First-principles data

Within PBEsol, hafnium germanate (HfGeO4) (Cmmm, No. 65) (+1.8% [001]/[100] shear strain) is found to have a calculated E_gap of 1.5 eV.
Ba3B2As4 (P212121, No. 19) (at 8 GPa) was studied in HSE06@PBE, where its calculated E_gap equals 0.6 eV.
CuZnCr4O8 (I-4m2, No. 119) ((100) biaxial strain, ε∥ = +3.6%, ε⊥ = 0) was studied in PBEsol, where its calculated E_gap equals 0.0 eV.
w-boron nitride (P63mc, No. 186) (uniaxial strain ∥ [11-20]: -3%) was studied in PBEsol, where its calculated E_gap equals 4.6 eV. When unstrained BN (hexagonal, P63/mmc) is measured, the band gap is 6.5 eV (approximate).
MgZn2O3 (P3m1, No. 156) was studied in HSE06@PBE, where its calculated E_gap equals 3.1 eV. When MgZn2O3 (alloy, P63mc) is measured, the band gap is 3.99 eV (film, optical transmission).
gallium monoarsenide (GaAs) (P63mc, No. 186) (fixed InAs cell) was studied in RPBE, where its calculated E_gap equals 0.0 eV. When unstrained GaAs (zincblende, F-43m) is measured, the band gap is 1.42 eV (298 K).
Within PBEsol, PrAu2Al2 (P4/nmm, No. 129) (biaxially strained by +0.75% in the (110) plane) is found to have a calculated E_gap of 0.0 eV.
Within r2SCAN, cubic barium metatitanate (Pm-3m, No. 221) is found to have a calculated E_gap of 2.1 eV. In experiments on BaTiO3 (Pm-3m), the band gap is 3.41 eV (thermal gap from high-temperature equilibrium conductivity (above 600 C), conductivity minimum vs PO2).
TaNbN2 (Pmmn, No. 59) (at 5 GPa) was studied in PBE, where its calculated E_gap equals 0.0 eV.
orthorhombic tridymite (silicon(IV) oxide) (C2221, No. 20) (uniaxial strain ∥ [010]: +4.5%) was studied in HSE06@PBE, where its calculated E_gap equals 7.3 eV. Experiment gives unstrained SiO2 (amorphous, fused silica) a band gap of 9.0 eV (298 K).
MgSnO3 (R32) (on the lattice of CdSnO3) was studied in PBEsol, where its calculated E_gap equals 1.4 eV. In experiments on MgSnO3 (phase not stated), the optical gap is 3.38 eV (film, direct allowed, spray-deposited from 1:1 Mg:Sn solution, annealed at 500 C, Tauc plot).
SnGeO2 (Cmc21, No. 36) was studied in rev-vdW-DF2, where its calculated E_gap equals 1.5 eV.
Within PBE0@PBE, ditantalum pentoxide (Ta2O5) (Pmm2, No. 25) (biaxially strained by +2% in the (001) plane) is found to have a calculated E_gap of 4.3 eV. As measured, Ta2O5 (phase not stated) has a band gap of 4.0 eV (n-type).
BaSrZr2O6 (Imm2) was studied in HSE06@PBE, where its calculated E_gap equals 5.4 eV.
A nanosheet of Bi3SbS6 was studied in PBEsol, where its calculated E_gap equals 0.8 eV.
Within AM05, VPtSi (F-43m, No. 216) is found to have a calculated E_gap of 0.0 eV.